compound; space group; case; method; result; measured
ZnBeSe₂; #115; -; r2SCANh; V/N 19.9 Å³ per atom; -
NaInSe₂; #140; -; HSEsol; V/N 24.6 Å³ per atom; NaInSe2 (R-3m): volume 23.79 Å³/atom (diffraction)
Eu₂Sc₅O₉; #12; -; r²SCAN; V/N 12.3 Å³ per atom; -
Sn₂B₂O₃Te₂; #143; without spin polarization; r2SCAN+rVV10; "ρ 4.56 g cm⁻³; cohesive energy of the solid 5.14 eV per atom"; -
Bi₂O₂S; #38; -; r2SCAN+rVV10; ΔEf -1.05 eV per atom; -
KSc₂InS₄; #10; -; r2SCAN+rVV10; net spin moment 0.00 μB/atom; -
LiCoAsO₄; #62; element: Li; r2SCAN+U; energy above hull (E_hull) of the Li-free host framework 95 meV per atom; -
NiRhF₆; #148; -; GGA-PBE; V/N 12.5 Å³ per atom; -